Relaxed structures from a DFT study of interstitial Cr in BeO (P63mc)

They can include metastable forms and reference structures, such as a clean host or a free molecule. Learned potentials proposed many of the starting structures, and made any amorphous part.

A periodic cell (Be52CrO52, charge -2, net moment 2 μB), relaxed in DD-RSH-CAM with forces of up to 0.35 eV/Å left:
105
Lattice="6.7271 6.991 0 -2.6908 9.3213 0 4.0363 2.3303 8.741" pbc="T T T"
Be 0.014 1.581 0.019
Be 1.331 3.929 0.01
Be 5.391 10.901 0.043
O 1.356 8.262 1.093
O -1.437 8.531 1.5
O 4.09 8.505 1.53
O 2.821 11.011 1.524
O -0.141 11.053 1.502
O 4.035 3.918 1.628
O 1.35 3.966 1.643
O 2.696 6.233 1.63
O 5.363 6.231 1.629
O -0.018 6.27 1.633
O 6.722 8.566 1.637
O 5.492 10.945 1.614
O 4.039 13.249 1.62
Be 0.044 7.904 1.915
Be 2.638 7.88 1.952
Be 2.664 3.166 2.13
Be 5.412 7.795 2.133
Be 6.718 10.124 2.141
Be 5.393 12.427 2.146
Be 2.719 12.456 2.122
Be 4.014 14.774 2.123
Be 1.324 5.518 2.169
Be 4.015 5.468 2.164
Cr 1.318 9.792 2.167
Be -1.141 10.006 2.157
Be 3.599 9.851 2.303
Be 0.206 8.963 3.631
Be 2.143 8.79 3.702
O 2.668 3.145 3.819
O 4.021 5.405 3.822
O 1.323 5.491 3.831
O 5.464 7.771 3.815
O 6.743 10.104 3.825
O 2.687 12.435 3.81
O 5.344 12.398 3.823
O 3.92 14.761 3.815
O 8.118 7.735 3.9
O 4.029 10.073 3.905
O 2.979 7.637 4.032
O 1.303 10.248 4.113
O 6.37 14.667 4.071
Be 1.336 3.938 4.329
Be 4.034 3.892 4.338
Be 5.322 6.218 4.343
Be 6.756 8.551 4.342
Be 5.378 10.877 4.324
Be 4.016 13.21 4.327
Be 2.7 6.192 4.416
Be 4.186 8.494 4.45
Be 2.697 10.954 4.438
Be 6.672 13.21 4.397
Be -0.034 11.001 4.481
Be 5.153 15.466 4.51
O 4.033 3.901 5.993
O 5.35 6.237 6.007
O 4.08 8.556 6.049
O 6.719 8.553 5.984
O 2.696 10.93 6.031
O 5.386 10.896 5.99
O 8.088 10.903 5.967
O 4.022 13.245 5.984
O 6.729 13.197 6.038
O 2.686 6.192 6.056
O 9.366 8.599 6.075
O 5.3 15.578 6.093
O 1.347 8.562 6.157
Be 2.658 7.786 6.544
Be 1.324 10.081 6.535
Be 4.012 10.104 6.487
Be 6.76 10.107 6.459
Be 2.683 12.464 6.537
Be 5.378 12.474 6.511
Be 6.747 14.795 6.522
Be 2.693 3.147 6.558
Be 4.022 5.453 6.567
Be 5.382 7.786 6.567
Be 8.041 7.8 6.582
Be 8.072 12.444 6.552
Be 3.992 14.789 6.573
O 6.803 10.091 8.036
O 3.956 10.094 8.057
O 2.678 12.462 8.148
O 5.365 12.477 8.121
O 4.052 5.455 8.198
O 6.701 5.495 8.177
O 2.692 7.78 8.208
O 5.382 7.806 8.197
O 8.06 7.799 8.209
O 9.444 10.128 8.175
O 8.085 12.443 8.171
O 6.702 14.796 8.181
O 8.03 17.123 8.174
Be 5.379 10.85 8.388
Be 2.643 10.895 8.64
Be 4.013 8.577 8.718
Be 6.725 8.585 8.721
Be 9.41 8.575 8.726
Be 8.104 10.902 8.668
Be 4.002 13.266 8.679
Be 6.756 13.254 8.69
Be 5.375 15.562 8.724
Be 8.064 15.559 8.697

A periodic cell (Be52CrO52, charge -3, net moment 3 μB), relaxed in DD-RSH-CAM:
105
Lattice="6.7271 6.991 0 -2.6908 9.3213 0 4.0363 2.3303 8.741" pbc="T T T"
Be 0.011 6.282 0.015
Be 1.343 8.589 0.018
Be 4.047 8.606 0.006
Be 2.705 10.933 0.021
Be 4.045 13.289 0.022
Be 5.413 6.328 0.081
Be -1.456 8.754 0.123
Be 1.378 13.28 0.065
O 0.413 0.544 0.931
O 1.629 4.115 1.521
O 5.056 11.154 1.531
O 4.166 3.984 1.626
O 0.069 10.779 1.591
O 0.052 6.187 1.67
O 2.722 6.32 1.672
O 5.321 6.288 1.741
O 1.351 8.554 1.686
O 3.921 8.614 1.667
Be 6.804 8.667 1.719
O 2.641 10.917 1.663
O 4.008 13.321 1.669
O -1.2 8.307 1.844
Be 2.13 2.799 2.248
Be 4.042 5.445 2.18
Be 1.449 5.499 2.174
Be 2.672 7.821 2.204
Be -1.166 9.881 2.178
Be 1.366 10.117 2.188
Be 4.003 10.165 2.176
Cr 6.675 10.418 2.233
Be 2.663 12.495 2.167
Be 5.317 12.555 2.175
Be 4.03 14.826 2.234
Be 0.094 7.681 2.269
Be 5.186 7.856 2.355
Be 6.724 8.611 3.748
O 2.683 12.454 3.836
O 5.382 12.467 3.845
O 2.624 3.071 3.853
O 1.361 5.446 3.86
O 4.005 5.444 3.856
O 0.056 7.739 3.921
O 8.151 7.675 3.886
O 2.677 7.807 3.875
O 1.349 10.112 3.851
O 4.025 10.14 3.863
O 4.017 14.795 3.874
O 5.256 7.744 3.96
Be 3.985 3.888 4.309
O 6.682 10.144 4.26
Be 4.043 13.252 4.345
Be 2.687 6.244 4.379
Be 5.359 6.235 4.411
Be 1.353 8.57 4.412
Be 4.018 8.593 4.444
Be -0.024 10.862 4.409
Be 2.68 10.899 4.362
Be 6.747 13.201 4.401
Be 5.398 15.528 4.419
Be 1.325 3.88 4.471
Be 5.348 10.901 4.49
O 4.096 13.276 5.941
O 4.025 3.927 5.959
O 5.403 6.249 6.03
O 2.687 6.283 6.014
O 9.425 8.577 6.04
O 2.68 10.907 5.99
O 6.745 13.234 6.043
O 1.352 8.598 6.052
O 4.025 8.618 6.069
O 5.322 10.95 6.114
O 8.101 10.947 6.08
O 5.411 15.562 6.058
O 6.747 8.566 6.235
Be 2.744 12.494 6.404
Be 2.683 3.146 6.542
Be 4.049 5.504 6.507
Be 2.702 7.834 6.582
Be 5.422 7.838 6.577
Be 8.059 7.824 6.609
Be 6.724 10.104 6.55
Be 1.345 10.162 6.585
Be 4.008 10.169 6.634
Be 5.39 12.48 6.579
Be 8.087 12.472 6.58
Be 4.063 14.807 6.552
Be 6.742 14.801 6.586
O 2.869 12.564 7.907
O 4.053 5.554 8.084
O 9.382 10.162 8.133
O 6.788 5.5 8.177
O 5.377 7.846 8.214
O 2.696 7.857 8.198
O 6.727 10.174 8.241
O 5.431 12.488 8.207
O 8.072 12.485 8.198
O 6.765 14.806 8.216
O 8.072 17.158 8.22
O 8.111 7.833 8.261
O 4.031 10.168 8.257
Be 4.123 3.906 8.512
Be 5.437 6.287 8.706
Be 6.746 8.611 8.733
Be 4.077 13.263 8.669
Be 9.401 13.269 8.722

A periodic cell (Be52CrO52, charge -4, net moment 2 μB), relaxed in DD-RSH-CAM with forces of up to 0.13 eV/Å left:
105
Lattice="6.7271 6.991 0 -2.6908 9.3213 0 4.0363 2.3303 8.741" pbc="T T T"
Be 0.004 1.588 0.027
Be 1.334 3.931 0.02
Be -0.017 6.267 0
Be 2.685 6.276 0.011
Be 5.399 10.911 0.06
O 1.349 8.16 1.064
O 2.898 11.056 1.437
O -1.417 8.55 1.501
O 4.085 8.509 1.508
O -0.178 11.064 1.473
O 4.033 3.921 1.63
O 1.357 3.972 1.65
O 2.709 6.225 1.644
O 5.364 6.24 1.631
O 6.638 8.626 1.599
O 5.513 10.981 1.613
O 4.045 13.273 1.626
O -0.015 6.274 1.655
Be 0.086 7.95 1.901
Be 2.604 7.989 1.926
Be 2.667 3.145 2.138
Be 5.396 7.821 2.115
Be 6.705 10.124 2.135
Be 2.726 12.447 2.109
Be 5.395 12.45 2.142
Be 4.028 14.796 2.113
Be 1.338 5.529 2.172
Be 4.019 5.48 2.166
Cr 1.372 9.982 2.151
Be -0.906 9.889 2.281
Be 3.528 9.868 2.338
Be 0.35 8.881 3.641
Be 2.202 8.901 3.667
O 2.686 3.107 3.825
O 4.019 5.412 3.828
O 1.335 5.496 3.839
O 5.439 7.756 3.815
O 6.775 10.123 3.831
O 5.352 12.406 3.832
O 2.698 12.465 3.801
O 3.935 14.767 3.822
O 8.003 7.761 3.912
O 4.189 10.037 3.906
O 2.949 7.68 4.063
O 6.38 14.656 4.101
Be 2.672 10.885 4.192
Be 1.359 3.93 4.329
Be 4.039 3.88 4.334
Be 5.332 6.219 4.335
Be 6.715 8.563 4.328
Be 5.419 10.882 4.33
Be 4.023 13.215 4.33
Be 2.704 6.226 4.415
Be 6.672 13.208 4.405
Be 4.19 8.503 4.453
Be -0.118 10.913 4.491
Be 5.178 15.509 4.49
O 1.092 9.912 4.563
O 2.71 10.923 5.945
O 4.033 3.894 5.987
O 5.353 6.238 6.01
O 6.681 8.563 5.991
O 5.396 10.901 5.998
O 8.085 10.924 5.962
O 4.028 13.248 5.985
O 6.719 13.181 6.05
O 2.705 6.176 6.058
O 4.075 8.544 6.066
O 9.262 8.655 6.111
O 5.295 15.594 6.097
Be 1.304 10.005 6.157
O 1.359 8.447 6.319
Be 3.986 10.11 6.458
Be 6.76 10.114 6.458
Be 2.677 12.424 6.502
Be 8.078 12.448 6.546
Be 5.372 12.458 6.511
Be 2.678 3.153 6.566
Be 4.033 5.441 6.566
Be 2.685 7.754 6.594
Be 5.375 7.797 6.579
Be 8.011 7.818 6.604
Be 3.996 14.793 6.566
Be 6.728 14.775 6.554
O 3.934 10.101 8.033
O 6.817 10.101 8.022
O 8.099 12.45 8.148
O 2.667 12.46 8.121
O 5.356 12.467 8.113
O 4.062 5.466 8.191
O 6.692 5.494 8.168
O 2.723 7.773 8.245
O 5.385 7.814 8.211
O 8.039 7.798 8.227
O 9.44 10.144 8.17
O 6.661 14.794 8.19
O 8.015 17.131 8.214
Be 5.365 10.84 8.394
Be 2.609 10.895 8.628
Be 9.423 8.572 8.711
Be 8.107 10.91 8.67
Be 3.979 13.252 8.672
Be 6.764 13.255 8.661
Be 5.361 15.562 8.733
Be 8.058 15.589 8.652

A periodic cell (Be52CrO52, charge +6, net moment 2 μB), relaxed in DD-RSH-CAM with forces of up to 0.16 eV/Å left:
105
Lattice="6.7271 6.991 0 -2.6908 9.3213 0 4.0363 2.3303 8.741" pbc="T T T"
Be 1.407 3.912 0.02
Be 2.682 6.222 0.019
Be 0.025 6.273 0.009
Be 1.345 8.563 0.016
Be 1.345 13.216 0.024
Be -1.036 4.093 0.122
Be 4.029 8.449 0.089
Be 0.002 10.889 0.067
Be 2.583 10.948 0.071
Be 4.034 13.188 0.075
Cr 6.793 7.017 0.782
O 5.402 10.872 1.641
O 1.34 3.883 1.669
O 4.034 3.905 1.714
O -0.012 6.242 1.655
O 2.695 6.225 1.671
O 1.328 8.563 1.683
O 4.025 8.576 1.683
O 0.001 10.88 1.749
O 2.665 10.901 1.726
O 4.035 13.175 1.726
O 6.698 8.475 1.806
O -1.444 8.587 1.828
O 5.407 6.215 1.875
Be 2.679 3.131 2.208
Be 1.331 5.457 2.194
Be 0.064 7.737 2.224
Be 2.665 7.769 2.213
Be 1.342 10.087 2.179
Be 4.026 10.137 2.196
Be 6.752 10.162 2.23
Be 2.671 12.445 2.196
Be 5.411 12.423 2.227
Be 3.892 5.393 2.28
Be 5.262 8.027 2.413
Be -1.229 10.181 2.435
Be 4.148 14.553 2.414
O 1.331 5.45 3.843
O -0.018 7.767 3.843
O 2.68 7.77 3.841
O 4.049 10.098 3.844
O 6.723 10.097 3.838
O 5.39 12.427 3.845
O 2.683 3.123 3.901
O 4.013 5.447 3.883
O 5.355 7.77 3.909
O 4.031 14.749 3.926
O 8.079 7.789 3.969
O 2.677 12.437 4.035
O 1.338 10.112 4.057
Be 2.748 10.851 4.241
Be 3.986 3.935 4.301
Be 1.301 3.919 4.353
Be 2.651 6.239 4.377
Be 5.373 6.221 4.437
Be 1.33 8.439 4.369
Be 3.992 8.536 4.422
Be 6.7 8.578 4.441
Be -0.046 10.924 4.375
Be 5.405 10.888 4.385
Be 4.128 13.22 4.419
Be 6.717 13.205 4.387
Be 5.397 15.52 4.447
Be 1.356 10.047 5.894
Be 2.727 12.452 5.942
O 5.395 6.237 6.043
O 2.652 6.25 6.027
O 1.326 8.518 6.019
O 4.023 8.528 6.033
O 6.694 8.566 6.049
O 5.417 10.887 6.02
O 8.061 10.898 6.011
O 4.059 13.207 6.035
O 6.708 13.218 6.04
O 2.707 10.868 6.148
O 5.364 15.51 6.057
O 4.031 3.923 6.159
O 9.412 8.556 6.158
Be 2.628 3.165 6.367
Be 8.042 12.461 6.434
Be 4.021 5.645 6.499
Be 7.894 7.675 6.531
Be 4.208 10.016 6.507
Be 2.666 7.794 6.574
Be 5.371 7.779 6.592
Be 6.73 10.112 6.578
Be 5.39 12.43 6.585
Be 4.03 14.742 6.602
Be 6.713 14.752 6.593
Be 4.109 4.012 7.828
Be 9.379 8.443 7.82
Be 2.777 10.842 7.796
O 4.036 5.519 8.142
O 4.09 10.101 8.133
O 2.681 7.808 8.236
O 5.382 7.782 8.236
O 8.049 7.753 8.168
O 6.755 10.113 8.235
O 9.503 10.062 8.242
O 7.877 12.308 8.169
O 6.728 5.419 8.255
O 2.63 12.399 8.325
O 5.36 12.445 8.256
O 6.737 14.784 8.262
O 8.084 17.201 8.361

A periodic cell (Be52CrO52, net moment 4 μB), relaxed in DD-RSH-CAM:
105
Lattice="6.7271 6.991 0 -2.6908 9.3213 0 4.0363 2.3303 8.741" pbc="T T T"
Be 1.343 3.839 0.002
Be 3.857 8.503 0.028
Be 2.722 10.876 0.017
Be 5.323 11.058 0.029
Be 1.337 13.178 0.005
Be 4.014 13.241 0.011
Cr 0.491 0.731 0.848
O 6.005 8.958 1.499
O 1.329 3.843 1.643
O 0.029 6.178 1.645
O 2.669 6.173 1.647
O 5.344 6.241 1.634
O -1.261 8.39 1.62
O 1.314 8.515 1.646
O 4.026 3.881 1.653
O 3.81 8.522 1.656
O 0.15 10.852 1.692
O 2.713 10.893 1.657
O 5.298 11.07 1.652
O 3.998 13.26 1.656
Be 2.697 3.075 2.193
Be 1.343 5.391 2.179
Be 4.019 5.422 2.182
Be 0.031 7.704 2.188
Be 2.598 7.721 2.202
Be 5.189 7.826 2.215
Be 1.428 10.072 2.198
Be 4.028 10.121 2.172
Be 6.636 10.185 2.191
Be 2.688 12.443 2.191
Be 5.354 12.516 2.203
Be 4.048 14.784 2.197
Be -1.033 10.082 2.487
O 1.35 5.408 3.829
O 4.044 5.423 3.837
O 2.677 7.738 3.847
O 5.367 7.761 3.83
O 4.057 10.084 3.818
O 6.727 10.095 3.826
O 2.704 12.424 3.842
O 5.391 12.443 3.846
O 4.055 14.771 3.839
O 2.711 3.088 3.858
O 0.021 7.736 3.852
O 1.39 10.072 3.852
O 8.193 7.723 4.01
Be 6.753 8.523 4.322
Be 1.349 3.865 4.359
Be 4.055 3.875 4.384
Be 2.687 6.193 4.362
Be 5.392 6.209 4.358
Be 1.354 8.522 4.383
Be 4.031 8.529 4.364
Be 0.08 10.874 4.448
Be 2.722 10.856 4.361
Be 5.389 10.873 4.357
Be 4.051 13.208 4.369
Be 6.745 13.186 4.377
Be 5.414 15.486 4.429
O 2.684 6.208 6
O 5.399 6.195 6.006
O 1.344 8.534 6.023
O 4.048 8.511 5.998
O 6.736 8.523 6.005
O 2.717 10.827 5.987
O 5.394 10.861 6
O 8.065 10.868 6.001
O 4.074 13.198 5.995
O 6.75 13.191 6.028
O 4.057 3.871 6.053
O 9.45 8.543 6.061
O 5.394 15.5 6.058
Be 2.679 3.105 6.53
Be 4.041 5.454 6.514
Be 5.399 7.739 6.538
Be 8.077 7.747 6.548
Be 2.691 7.769 6.533
Be 1.368 10.087 6.548
Be 4.073 10.055 6.512
Be 6.724 10.069 6.527
Be 2.764 12.376 6.542
Be 5.411 12.409 6.548
Be 8.083 12.416 6.54
Be 4.044 14.724 6.561
Be 6.74 14.741 6.572
O 3.956 5.597 8.139
O 3.038 12.191 8.075
O 6.725 5.381 8.212
O 5.402 7.709 8.195
O 8.065 7.737 8.203
O 2.667 7.84 8.185
O 4.128 9.971 8.154
O 6.677 10.046 8.18
O 9.244 10.107 8.15
O 5.492 12.397 8.204
O 8.112 12.418 8.229
O 6.737 14.752 8.22
O 8.081 17.095 8.189
Be 2.839 10.687 8.624
Be 4.081 8.488 8.735
Be 6.712 8.497 8.736
Be 9.374 8.534 8.722
Be 5.384 10.836 8.731
Be 9.98 11.371 8.708
Be 4.141 13.137 8.718

A periodic cell (Be52CrO52, charge -4, net moment 4 μB), relaxed in DD-RSH-CAM with forces of up to 0.12 eV/Å left:
105
Lattice="6.7271 6.991 0 -2.6908 9.3213 0 4.0363 2.3303 8.741" pbc="T T T"
Be -0.02 1.593 0.03
Be 1.322 3.938 0.017
Be 5.394 10.917 0.053
O 1.368 8.234 1.035
O -1.433 8.546 1.516
O 4.018 8.505 1.546
O 2.924 11.049 1.466
O -0.25 11.067 1.47
O 4.026 3.905 1.623
O 1.346 3.984 1.646
O 2.695 6.211 1.63
O 5.344 6.243 1.631
O -0.017 6.275 1.632
O 6.58 8.652 1.587
O 5.506 10.996 1.608
O 4.037 13.278 1.624
Be 0.176 7.928 1.941
Be 2.5 7.88 1.99
Be 2.635 3.149 2.129
Be 5.367 7.829 2.123
Cr 1.334 10.062 2.077
Be 6.692 10.134 2.128
Be 2.74 12.458 2.108
Be 5.396 12.462 2.138
Be 4.02 14.804 2.118
Be 1.321 5.542 2.18
Be 4.011 5.467 2.159
Be -0.908 9.831 2.329
Be 3.578 9.846 2.378
Be 0.439 8.78 3.624
Be 2.192 8.794 3.662
O 2.686 3.087 3.81
O 4.018 5.379 3.817
O 1.338 5.491 3.844
O 5.463 7.772 3.812
O 6.773 10.135 3.827
O 2.687 12.388 3.791
O 5.359 12.418 3.827
O 3.9 14.762 3.815
O 7.984 7.775 3.92
O 4.2 10.082 3.932
O 3.067 7.652 4.088
O 6.314 14.669 4.143
Be 1.364 3.925 4.323
Be 4.037 3.85 4.322
Be 5.313 6.227 4.327
Be 6.72 8.58 4.329
Be 2.719 10.823 4.328
Be 5.442 10.91 4.339
Be 4.02 13.21 4.319
Be 2.712 6.223 4.41
Be -0.083 10.87 4.438
Be 6.677 13.235 4.404
Be 4.226 8.523 4.466
O 1.253 9.973 4.457
Be 5.15 15.535 4.486
O 4.032 3.885 5.979
O 5.34 6.242 6.004
O 6.69 8.57 5.994
O 2.736 10.932 5.982
O 5.408 10.919 6.013
O 8.096 10.908 5.957
O 4.019 13.251 5.979
O 2.696 6.178 6.059
O 4.089 8.568 6.078
O 9.306 8.611 6.07
O 6.727 13.183 6.055
O 5.28 15.6 6.107
Be 1.319 10.026 6.189
O 1.349 8.47 6.268
Be 4.009 10.115 6.484
Be 6.769 10.115 6.458
Be 2.678 12.439 6.516
Be 8.081 12.439 6.548
Be 5.374 12.48 6.516
Be 6.724 14.782 6.534
Be 2.682 3.131 6.553
Be 4.024 5.443 6.559
Be 2.678 7.767 6.571
Be 5.378 7.799 6.578
Be 8.018 7.814 6.591
Be 3.984 14.8 6.562
O 3.936 10.109 8.044
O 6.818 10.098 8.017
O 2.649 12.463 8.124
O 5.349 12.493 8.12
O 4.052 5.47 8.183
O 6.683 5.499 8.169
O 2.71 7.782 8.227
O 5.382 7.815 8.204
O 8.042 7.803 8.216
O 9.423 10.135 8.165
O 8.094 12.444 8.157
O 6.671 14.8 8.187
O 8.016 17.134 8.198
Be 5.37 10.853 8.364
Be 4.013 8.603 8.733
Be 6.719 8.605 8.738
Be 9.419 8.572 8.716
Be 2.609 10.897 8.655
Be 8.085 10.904 8.695
Be 3.943 13.264 8.667
Be 6.779 13.267 8.668
Be 5.359 15.566 8.724
Be 8.059 15.597 8.656

A periodic cell (Be52CrO52, charge -1, net moment 5 μB), relaxed in DD-RSH-CAM:
105
Lattice="6.7271 6.991 0 -2.6908 9.3213 0 4.0363 2.3303 8.741" pbc="T T T"
Be 0.014 1.569 0
Be -0.001 6.25 0.002
Be 5.406 10.879 0.006
O 1.443 8.178 1.282
O -1.48 8.528 1.383
O -0.283 11.128 1.385
O 3.015 11.06 1.478
O 4.045 3.895 1.615
O 1.321 3.982 1.64
O 2.733 6.177 1.635
O 5.365 6.223 1.621
O -0.034 6.264 1.643
O 4.052 8.548 1.606
O 6.702 8.541 1.637
O 5.453 10.884 1.645
O 4.051 13.27 1.627
Be 0.016 8.044 1.872
Be -1.173 10.005 1.988
Cr 1.42 10.125 2.038
Be 2.652 3.152 2.11
Be 4.042 5.431 2.149
Be 2.691 7.748 2.093
Be 5.392 7.78 2.141
Be 4.089 10.123 2.135
Be 2.731 12.458 2.129
Be 4.03 14.79 2.1
Be 1.316 5.511 2.158
Be 6.76 10.093 2.154
Be 5.402 12.472 2.151
Be 0.013 9.248 3.475
O 2.676 3.123 3.825
O 4.034 5.437 3.812
O 1.33 5.475 3.829
O 2.687 7.759 3.837
O 5.383 7.772 3.81
O 4.028 10.102 3.816
O 6.737 10.096 3.822
O 2.682 12.422 3.812
O 5.38 12.447 3.821
O 4.024 14.769 3.821
O 8.103 7.729 3.986
O 1.222 10.027 4.241
O 6.7 14.81 4.165
Be 1.339 3.916 4.335
Be 4.032 3.892 4.331
Be 2.696 6.212 4.348
Be 5.36 6.223 4.337
Be 4.036 8.544 4.331
Be 5.379 10.885 4.332
Be 4.024 13.201 4.335
Be 6.714 8.546 4.354
Be 2.665 10.866 4.363
Be 6.715 13.216 4.393
Be -0.04 11.004 4.537
Be 5.251 15.473 4.546
Be 1.45 8.448 4.589
O 4.025 3.903 5.981
O 2.702 6.217 6.005
O 5.364 6.233 5.988
O 4.032 8.54 5.984
O 6.702 8.552 5.993
O 2.696 10.897 5.999
O 5.382 10.883 5.972
O 8.084 10.899 5.973
O 4.031 13.231 5.98
O 6.728 13.186 6.037
O 1.389 8.496 6.148
O 9.362 8.61 6.112
O 5.335 15.557 6.106
Be 4.038 5.446 6.537
Be 5.369 7.788 6.538
Be 1.328 10.105 6.522
Be 4.028 10.098 6.488
Be 6.748 10.107 6.481
Be 2.68 12.449 6.494
Be 5.378 12.437 6.524
Be 8.085 12.431 6.532
Be 2.685 3.156 6.578
Be 2.726 7.748 6.604
Be 8.032 7.801 6.594
Be 6.718 14.749 6.569
Be 3.998 14.784 6.554
O 6.708 5.506 8.136
O 4.003 10.092 8.082
O 6.799 10.092 8.07
O 2.663 12.448 8.091
O 5.383 12.449 8.14
O 8.024 17.087 8.13
O 4.052 5.455 8.186
O 2.707 7.765 8.224
O 5.375 7.803 8.184
O 8.057 7.789 8.209
O 9.433 10.128 8.198
O 8.115 12.429 8.15
O 6.717 14.788 8.174
Be 5.42 10.824 8.547
Be 2.637 10.881 8.564
Be 3.982 13.273 8.62
Be 5.377 6.253 8.735
Be 6.725 8.573 8.726
Be 9.408 8.563 8.713
Be 8.085 10.888 8.701
Be 6.793 13.245 8.672
Be 5.372 15.553 8.713
Be 8.069 15.553 8.716

A periodic cell (Be52CrO52, charge +2, net moment 4 μB), relaxed in HSE06 with forces of up to 0.19 eV/Å left:
105
Lattice="6.7271 6.991 0 -2.6908 9.3213 0 4.0363 2.3303 8.741" pbc="T T T"
Be 1.347 3.894 0.007
Be 2.673 6.225 0.009
Be 2.702 10.852 0.007
Be 5.384 10.867 0.001
Be 1.35 13.225 0.001
Be -1.227 10.14 1.222
Be 4.045 14.64 1.236
O -1.252 8.479 1.387
O 0.006 6.207 1.64
O 5.399 6.24 1.595
O 1.328 8.547 1.637
O 6.73 8.512 1.601
O 3.961 8.594 1.617
O 0.06 10.903 1.563
O 4.044 13.141 1.567
O 1.349 3.871 1.652
O 4.045 3.902 1.652
O 2.7 6.221 1.658
O 2.681 10.885 1.654
O 5.391 10.858 1.654
Be 5.188 7.867 2.139
Be 2.694 3.114 2.187
Be 1.351 5.431 2.182
Be 4.024 5.426 2.201
Be 0.029 7.74 2.169
Be 2.644 7.771 2.187
Be 1.349 10.095 2.189
Be 4.013 10.142 2.195
Be 6.744 10.115 2.201
Be 2.682 12.434 2.189
Be 5.398 12.421 2.183
Cr 6.947 6.888 2.849
O 2.692 3.104 3.833
O 1.341 5.437 3.821
O 4.034 5.444 3.84
O -0.016 7.779 3.831
O 2.663 7.777 3.827
O 5.308 7.806 3.836
O 1.334 10.109 3.841
O 4.015 10.118 3.838
O 6.725 10.097 3.834
O 2.694 12.447 3.839
O 5.374 12.441 3.821
O 8.068 7.767 4.12
O 4.049 14.787 4.092
Be 1.346 3.893 4.363
Be 4.032 3.888 4.364
Be 2.671 6.22 4.361
Be 1.334 8.551 4.363
Be 3.981 8.572 4.376
Be 0.006 10.889 4.396
Be 2.679 10.893 4.362
Be 5.374 10.891 4.354
Be 4.043 13.209 4.385
Be 6.726 13.201 4.355
Be 5.31 6.194 4.487
Be 6.718 8.627 4.498
Be 5.473 15.493 4.598
O 4.04 3.896 6.032
O 2.682 6.215 6.005
O 1.339 8.548 6.031
O 4.022 8.545 6.005
O 5.387 10.884 5.991
O 8.066 10.879 6.01
O 6.728 13.207 6.001
O 5.352 6.236 6.081
O 6.694 8.567 6.087
O 9.434 8.561 6.072
O 2.678 10.884 6.059
O 4.033 13.195 6.059
O 5.411 15.526 6.152
Be 2.678 3.129 6.523
Be 2.697 7.759 6.525
Be 1.33 10.086 6.51
Be 4.069 10.086 6.497
Be 2.691 12.45 6.501
Be 5.398 12.421 6.527
Be 8.069 12.434 6.532
Be 4.013 5.456 6.56
Be 5.356 7.785 6.591
Be 8.062 7.784 6.574
Be 6.718 10.121 6.565
Be 6.74 14.728 6.584
Be 4.026 14.769 6.567
O 4.094 10.062 8.124
O 4.029 5.446 8.207
O 6.734 5.471 8.204
O 2.714 7.742 8.176
O 5.38 7.765 8.227
O 8.056 7.785 8.219
O 6.725 10.106 8.206
O 9.388 10.129 8.181
O 5.415 12.414 8.175
O 8.077 12.441 8.193
O 6.715 14.721 8.209
O 2.704 12.454 8.283
O 8.053 17.057 8.284
Be 2.787 10.81 8.505
Be 9.321 8.611 8.649
Be 4.194 13.294 8.648
Be 3.945 3.94 8.652
Be 4.053 8.524 8.731
Be 5.398 10.868 8.724
Be 8.026 10.912 8.705
Be 8.077 15.356 8.659

A periodic cell (Be52CrO52, charge -4, net moment 4 μB), relaxed in HSE06:
105
Lattice="6.7271 6.991 0 -2.6908 9.3213 0 4.0363 2.3303 8.741" pbc="T T T"
Be -0.011 1.589 0.034
Be 1.324 3.935 0.024
Be 2.68 6.276 0
Be 5.39 10.908 0.058
O 1.365 8.247 1.05
O -1.422 8.543 1.522
O 2.93 11.045 1.462
O -0.251 11.067 1.467
O 4.028 3.913 1.624
O 2.696 6.219 1.635
O 5.349 6.243 1.627
O -0.019 6.275 1.638
O 4.022 8.506 1.552
O 6.599 8.636 1.598
O 5.495 10.98 1.618
O 4.036 13.277 1.622
O 1.348 3.981 1.653
Be 0.162 7.93 1.957
Be 2.51 7.888 2.009
Be 2.653 3.142 2.136
Be 5.37 7.825 2.129
Cr 1.335 10.047 2.093
Be 6.698 10.127 2.132
Be 2.727 12.45 2.112
Be 5.387 12.457 2.138
Be 4.022 14.804 2.123
Be 1.321 5.539 2.177
Be 4.014 5.471 2.162
Be -0.904 9.852 2.324
Be 3.569 9.857 2.37
Be 0.435 8.81 3.627
Be 2.186 8.82 3.662
O 2.682 3.096 3.813
O 4.016 5.381 3.819
O 1.334 5.495 3.839
O 5.458 7.77 3.811
O 6.771 10.134 3.826
O 2.689 12.398 3.793
O 5.357 12.417 3.822
O 3.902 14.761 3.812
O 7.983 7.775 3.916
O 4.193 10.082 3.925
O 3.049 7.651 4.057
O 6.321 14.668 4.112
Be 1.363 3.928 4.324
Be 4.039 3.851 4.327
Be 5.311 6.227 4.329
Be 6.717 8.582 4.331
Be 2.708 10.828 4.312
Be 5.44 10.911 4.338
Be 4.02 13.211 4.32
Be 2.707 6.218 4.406
Be -0.074 10.877 4.42
Be 6.679 13.23 4.396
Be 4.215 8.524 4.457
O 1.26 9.968 4.481
Be 5.152 15.538 4.477
O 4.032 3.887 5.982
O 5.34 6.243 6.002
O 6.688 8.569 5.992
O 2.738 10.935 5.984
O 5.407 10.913 6.009
O 8.096 10.91 5.958
O 6.727 13.186 6.047
O 4.019 13.253 5.979
O 2.698 6.181 6.054
O 4.08 8.561 6.07
O 9.304 8.615 6.068
O 5.286 15.6 6.1
Be 1.319 10.031 6.208
O 1.348 8.464 6.263
Be 4.008 10.113 6.48
Be 6.769 10.115 6.458
Be 2.679 12.437 6.516
Be 8.079 12.441 6.546
Be 5.372 12.479 6.504
Be 6.72 14.782 6.53
Be 2.684 3.132 6.556
Be 4.025 5.44 6.561
Be 2.677 7.764 6.572
Be 5.377 7.797 6.578
Be 8.021 7.815 6.592
Be 3.986 14.8 6.558
O 3.94 10.103 8.047
O 6.815 10.098 8.023
O 2.655 12.462 8.126
O 5.35 12.492 8.108
O 4.053 5.467 8.185
O 6.684 5.5 8.166
O 2.712 7.776 8.231
O 5.38 7.813 8.205
O 8.041 7.801 8.22
O 9.426 10.136 8.171
O 8.093 12.443 8.155
O 6.667 14.797 8.185
O 8.021 17.132 8.194
Be 5.37 10.857 8.367
Be 4.014 8.6 8.738
Be 9.42 8.572 8.712
Be 2.618 10.896 8.654
Be 8.085 10.905 8.698
Be 3.957 13.26 8.668
Be 6.768 13.26 8.668
Be 5.358 15.563 8.725
Be 8.057 15.589 8.657
